DFT results

crystal & space group & case & method & remark & result & experiment \\
\hline
BiSe$_2$S$_3$F & P1, #1 & - & rVV10 & - & G$_{VRH}$ 9.22 GPa; Hill-averaged Young's modulus 23.99 GPa; Poisson's ratio (Voigt–Reuss–Hill average) 0.301 & - \\
ZrNb3C4 & Pmmm & - & OFR2 & - & E$_{form}$ -0.79 eV/atom & - \\
Mo & Im$\bar{3}$m, #229 & (110) plane strained biaxially by +1.6% & DFT (PBEsol) & - & electron-phonon coupling constant λ 0.441; electronic mean free path at T = 300 K 12.08 nm & unstrained Mo (bcc, Im-3m): electron–phonon coupling constant 0.41 (by McMillan's formula, from McMillan equation with mu* = 0.13) \\
MnInCd & Pmmm & - & hybrid DFT (HSE06) & - & cell volume per atom 23.8 Å^3/atom & - \\
Hf$_2$Se$_4$IBr$_3$ & P1, #1 & - & rVV10 & - & bulk modulus B 24 GPa & - \\
In$_4$BiSb$_3$ & P$\bar{4}$3m, #215 & - & DFT (r2SCAN) & - & direction-averaged lattice contribution to the thermal conductivity at 300 K 7.344 W/(m K); average κ$_L$ at 300 K (isotopically pure) 7.357 W/(m K) & - \\
Hf2CuGa & Fm-3m & - & DFT (LDA) & - & E$_{form}$ -0.30 eV/atom & - \\
WMoIrAl & Pmmm, #47 & - & hybrid DFT (HSE06) & doubtful: it includes the strain energy of another functional's geometry & E$_{form}$ -0.33 eV/atom & - \\
BeZnCd$_4$Se$_6$ & Cm, #8 & - & r2SCAN+SOC & - & cell volume per atom 25.4 Å^3/atom & - \\
Ti$_6$PtAu & Pm$\bar{3}$, #200 & in the unit cell of Ti$_6$PtIn & DFT (r2SCAN) & - & ⟨d$_{NN}$⟩ 2.608 angstrom; average distance from the Au site to its 12 nearest neighbors 2.871 angstrom & - \\
FrRbKH$_3$ & C2/m, #12 & - & PET-MAD-S 1.6 (machine-learned potential) & - & isotropic aggregate V$_S$ 1.655 km/s; Θ$_D$ (elastic) 179.3 K & - \\
Li$_3$YSc$_2$S$_3$Te$_3$ & P31m, #157 & (10$\bar{1}$0) plane strained biaxially by +1.6% & hybrid DFT (HSE06) & - & min. optical phonon freq. at Γ (imag. as negative) 68.46 cm^-1 & - \\
Sn$_4$Ge$_3$Pb$_2$Si & R3m, #160 & - & PET-OMAD-S (machine-learned potential) & - & cell volume per atom 30.6 Å^3/atom & - \\
TaNb$_2$Sb$_3$ & Imm2, #44 & at a pressure of 3 GPa & DFT (PBEsol) & - & min. optical phonon freq. at Γ (imag. as negative) 43.40 cm^-1 & - \\
TiRh5 & Cmmm & -2% uniaxial strain along [001] & hybrid DFT (HSE06) & without LO-TO splitting & highest phonon wavenumber at q = 0 (without LO–TO splitting) 272 cm^-1 & - \\
wolframite-type NiMoO$_4$ & - & +2% biaxial (010) strain at constant perpendicular cell length & optB88-vdW & not the ground state & largest on-site spin moment 1.538 Bohr magnetons & unstrained NiMoO4 (C2/m): ordered moment 1.45 μB (for Ni, 1.5 K, neutron powder diffraction) \\
La$_3$AuIn$_2$ & P4/mmm, #123 & - & DFT (LDA) & - & cell volume per atom 27.3 Å^3/atom & - \\
GaAl$_3$N$_4$ & R3m, #160 & (0001) plane strained biaxially by +2% & DFT (r2SCAN) & - & E$_{strained}$ − E$_{unstrained}$ 12.70 meV atom⁻¹; half-trace of the in-plane stress tensor (compression negative) 9.459 GPa & - \\
Rb2AsBr5 & I4mm & - & DFT (PBEsol) & - & E$_{form}$ -1.26 eV/atom & - \\
alpha-PbO2 & Pbcn & +0.5% uniaxial strain along [100] & SCAN & - & computed bandgap 0.00 eV & unstrained PbO2 (β, P42/mnm): optical gap 1.7 eV \\
Mg3Hf2TiIr3Ga3 & Imm2 & +1.2% biaxial strain in the (001) plane & DFT (PBEsol) & - & computed bandgap 1.03 eV & - \\
Tl$_2$PdHgCl$_6$ & C2/m, #12 & - & PET-MAD-S 1.6 (machine-learned potential) & - & cell volume per atom 29.0 Å^3/atom & - \\
IrNi$_5$ & Cmmm, #65 & (010) plane strained biaxially by -1.5% & DFT (PBEsol) & - & cell volume per atom 10.9 Å^3/atom & - \\
Al$_5$P$_3$BiSb & R3m, #160 & +3.6% [1$\bar{1}$00]/[0001] shear strain & r2SCAN+rVV10 & - & computed bandgap 0.00 eV & - \\
RbBa$_2$TaO$_5$ & Immm, #71 & - & G0W0+BSE & - & lowest direct exciton binding energy 0.812 eV; photon energy of the first optically allowed exciton resonance 4.627 eV; refractive index at 589 nm including excitonic effects 2.076 & - \\
Cd$_2$GeSiN$_4$ & I$\bar{4}$, #82 & - & r2SCAN+D3(BJ) & - & directional harmonic mean hole mass ⟨1/m$_h$*⟩⁻¹ 1.086 m_0 & - \\
Sr$_2$ScAg$_3$ & P4/mmm, #123 & - & hybrid DFT (HSE06) & - & computed bandgap 0.00 eV & - \\
In$_2$S$_3$ & C2/m, #12 & - & r2SCAN-L & - & computed smallest valence-to-conduction band gap at the same k-point 1.283 eV & In2S3 (β, I41/amd): smallest direct gap 2.0 eV (300 K, optical) \\
Ca6CuAu2Bi3 & Immm & - & DFT (r2SCAN) & - & cell volume per atom 27.0 Å^3/atom & - \\
Ta$_2$CrMn$_2$Fe & C2/m, #12 & - & MACE-MPA-0 (machine-learned potential) & - & G$_{VRH}$ 62.05 GPa; Hill-averaged Young's modulus 170.4 GPa; Poisson's ratio (Voigt–Reuss–Hill average) 0.373; polycrystalline longitudinal sound velocity 5.041 km/s; isotropic aggregate V$_S$ 2.267 km/s; Θ$_D$ (elastic) 321.4 K & - \\
CuSi & Immm, #71 & - & DFT (PBEsol) & - & N(E) within ~0.2 eV of E$_F$ 0.258 states/eV per atom; average band velocity magnitude at E$_F$ 8.453 10⁵ m/s & - \\
NaSbS2 & R3m & - & DFT (r2SCAN) & - & directional harmonic mean hole mass ⟨1/m$_h$*⟩⁻¹ 0.784 m_0 & - \\